First-principles data

[GFN1-xTB (tight binding)] wurtzite CuI (#186): average volume per atom = 29.7 Å³ per atom [observed: volume = 28.51 Å³/atom (diffraction)]
[DFT-PBE] Ti7NiSi8 (Cm), -4.5% biaxial strain in the (001) plane, other dimensions held: elastic strain energy = 71.58 meV/atom, mean in-plane normal stress in the tension-positive convention = -19.02 GPa